First-principles data

compound, symmetry, functional, average volume per atom [Å³ per atom], experimental value
triclinic AgMnPO₄, "P1̄, No. 2", r2SCAN+U, 12.3, -
monoclinic SrTiGeO₅, "P2₁/c, No. 14", DFT (r2SCAN), 12.8, volume 12.75 Å³/atom (diffraction)
SrGeO3, C2/c, DFT (r2SCAN), 15.1, SrGeO3 (P-1): volume 15.06 Å³/atom (diffraction)
monoclinic Ti₄O₃F₉, "C2, No. 5", r2SCAN+U, 13.6, -